Compound & Space group & Case & Functional & Calculated smallest valence-to-conduction band gap at the same k-point [eV] & measured \\
\hline
tetragonal ordered BaHf$_{0.5}$Zr$_{0.25}$Ti$_{0.25}$O$_{3}$ & I4mm & - & HSE06 hybrid DFT & 4.205 & - \\
trigonal Ge$_{2}$SbAsTe$_{5}$ & P3m1 & biaxial ε$_{∥}$ = -0.8%, (0001) plane & GLLB-SC & 0.388 & - \\
trigonal MgZn$_{2}$S$_{2}$Se & P3m1 & biaxial ε$_{∥}$ = +1.5%, (0001) plane & HSE06@PBE & 2.563 & - \\
ZrSn4S10 & P-3m1 & +1.6% biaxial strain in the (0001) plane, other dimensions held & HSE06@PBE & 2.328 & - \\
InAlO3 & R-3 & - & HSE06@PBE & 4.154 & - \\
orthorhombic SSeI$_{4}$ & Cmmm & under an applied pressure of 0.5 GPa & PBE0@PBE & 2.139 & - \\
rhombohedral ordered Mg$_{0.5}$Zn$_{0.5}$Si$_{0.5}$Ge$_{0.5}$O$_{3}$ & R3 & biaxial ε$_{∥}$ = +3%, (0001) plane & DFT (PBEsol) & 2.907 & - \\
cubic ordered NaBr$_{0.75}$Cl$_{0.25}$ & Pm-3m & biaxial ε$_{∥}$ = +2%, (001) plane & HSE06@PBE & 5.442 & - \\
tetragonal PbSnO$_{3}$ & P4mm & cell parameters taken from PbTiO$_{3}$ & DFT-LDA & 2.987 & unstrained PbSnO3 (Fd-3m): band gap = 2.8 eV (powder, UV-vis diffuse reflectance) \\
orthorhombic KScTi$_{2}$O$_{6}$ & Amm2 & - & r2SCAN meta-GGA & 3.474 & - \\
trigonal BaMg$_{2}$As$_{2}$ & P-3m1 & cell parameters taken from BaMg$_{2}$P$_{2}$ & DFT (PBE) & 1.632 & - \\
W4S3Se5 & Cm & +3% uniaxial strain along [010], other dimensions held & DFT-LDA & 1.286 & - \\
MgO & - & under an applied pressure of 5 GPa & HSE06 hybrid DFT & 6.795 & MgO (rock-salt, Fm-3m) at ambient pressure: band gap = 7.8 eV (approximate) \\
rock-salt PbTe & - & biaxial ε$_{∥}$ = +1.6%, (111) plane & GW (G0W0 from PBE) & 0.882 & unstrained PbTe (rocksalt, Fm-3m): smallest direct gap = 0.32 eV (300 K) \\
MgGeO2 & P4/nmm & - & HSE06 hybrid DFT & 2.244 & - \\
cubic BaSnO$_{3}$ & Pm-3m & cell parameters taken from BaFeO$_{3}$ & HSE06 hybrid DFT & 5.005 & unstrained BaSnO3 (cubic perovskite, Pm-3m): smallest direct gap = 3.1 eV (single crystal, optical transmission) \\
ZnTe & - & biaxial ε$_{∥}$ = +1%, (001) plane & GW (G0W0 from PBE) & 1.847 & unstrained ZnTe (F-43m): band gap = 2.3 eV (bulk) \\
CuBiS2 & Pnma & - & HSE06 hybrid DFT & 1.403 & band gap = 1.65 eV \\
rhombohedral KLaNBr & R3m & - & HSE06 hybrid DFT & 3.639 & - \\
orthorhombic ordered Hg$_{0.25}$Zn$_{0.75}$Te & Amm2 & uniaxial [010] strain of -1% & HSE06@PBE & 1.471 & - \\
HfSSe & P3m1 & +0.5% biaxial strain in the (0001) plane & PBE0@PBE & 3.234 & - \\
monoclinic Cd$_{2}$Ti$_{2}$P$_{3}$Cl$_{3}$ & C2/m & under an applied pressure of 1.5 GPa & PBE+D3(BJ) & 0.596 & - \\
GaAs & - & cell parameters taken from GaP & HSE03 & 2.282 & unstrained GaAs (F-43m): band gap = 1.43 eV (bulk) \\
orthorhombic ordered CsBaCl$_{1.5}$I$_{1.5}$ & Pmmm & cell parameters taken from Cs$_{2}$Pb$_{2}$Cl$_{3}$I$_{3}$ & HSE06@PBE & 4.629 & - \\